First-principles data

1. LuZnF5 [C2/c]: PBE0 volume 14.3 A^3/atom
2. ZnAlNOF6 [No. 62], (110) slab: r2SCAN+rVV10 surface energy 0.63 J/m2
3. ScHf3Zr2CuTe2 [P3121]: r2SCAN+rVV10 ρ_calc 9.54 g cm⁻³, energy relative to competing phases 29 meV/atom, energy of cohesion 5.63 eV per atom, DOS at E_F 0.56 per eV per atom
4. Na2Sr2N [P-3m1]: r2SCAN+rVV10 bulk modulus B 16 GPa
5. Li5Sc4TaIr4ZnSn5 [I-4]: r2SCANh net magnetization 0.00 μ_B/atom
6. KNa3Mg2Si2S8 [No. 16]: r2SCAN+rVV10 calculated energy band gap 3.84 eV
7. Fe3Al2Si3 [No. 2]: r²SCAN rigidity modulus 132 GPa, Young's modulus 322 GPa [experiment: shear modulus 102 GPa (polycrystal, 98% dense, ultrasonic sound velocities), Young's modulus 249 GPa (polycrystal, 98% dense, ultrasonic sound velocities)]
8. LiLuPt2Be8 [No. 160]: r²SCAN rigidity modulus 113 GPa, Young's modulus 268 GPa
9. HgCd2SeS2 [Cmc21]: Boltzmann equation in r2SCAN+rVV10 wave-like tunneling fraction of the lattice thermal conductivity at 300 K from the Boltzmann transport equation with r2SCAN 10.74 %, max-to-min anisotropy ratio of the phonon thermal conductivity at 300 K from r²SCAN BTE calculations 1.35, smallest eigenvalue of the κ_L tensor at 300 K (r2SCAN-BTE) 0.85 W m-1 K-1, r2SCAN Boltzmann-equation mean phonon linewidth relative to frequency at 300 K 3.58 %, κ_l,avg (300 K, phonon BTE, r2SCAN) 0.98 W m-1 K-1
10. InS9 [No. 148]: HSE calculated energy band gap 1.33 eV
11. hexagonal delafossite CuScO2, temperature: 300: r2SCAN+U phonon thermal conductivity κ_ph in the direction where it is highest, from the Boltzmann equation with r2SCAN+U at 300 K 37.42 W m-1 K-1, average lattice thermal conductivity of the isotopically pure crystal at 300 K (BTE, r2SCAN+U) 27.99 W m-1 K-1, 4-phonon to total scattering rate ratio τ_4ph⁻¹/τ_tot⁻¹ for heat-carrying modes (phonon BTE, r2SCAN+U, 300 K) 11.1 %, phonon mean free path at 50% cumulative lattice thermal conductivity at 300 K (BTE, r2SCAN+U) 95.7 nm, lattice thermal conductivity along the a axis at 300 K from the Boltzmann transport equation with r2SCAN+U 22.13 W m-1 K-1, r2SCAN+U phonon thermal conductivity in the b direction at 300 K from the Boltzmann transport equation 22.13 W m-1 K-1
12. MgRhIrS4 [Imma], temperature: 300: Boltzmann equation in the hybrid HSE06 orientationally averaged κ_ph at T = 300 K from the BTE with HSE06 force constants 30.51 W m-1 K-1, smallest eigenvalue of κ_lat (HSE06, phonon BTE, T = 300 K) 28.14 W m-1 K-1, ratio of largest to smallest principal lattice thermal conductivity at 300 K from the phonon Boltzmann equation at the HSE06 level 1.22, HSE06-BTE average phonon linewidth normalized by frequency at 300 K 0.36 %, relative coherence contribution to the lattice thermal conductivity at 300 K (BTE, HSE06) 0.39 %
13. Hf3Ti2GeO12 [No. 88]: G0W0 with spin-orbit coupling calculated energy band gap 5.31 eV
14. YHfN2 [No. 166], pair: Hf Y: a learned potential lowest two-atom swap energy from a machine-learned potential (MLIP-relaxed cells, no DFT relaxation) 0.58 eV, MLIP energy of the most stable alternative ordering relative to the crystal (smallest cells, or any cell if clearly below the crystal, relaxed with the MLIP but not DFT) 32 meV/atom
15. Pb4Bi3 [No. 148], (3-1-21) slab: r2SCAN+rVV10 E_vac − E_F 3.99 eV
16. TaPdPt2 [No. 139], (112) slab: r²SCAN surface energy 2.12 J/m2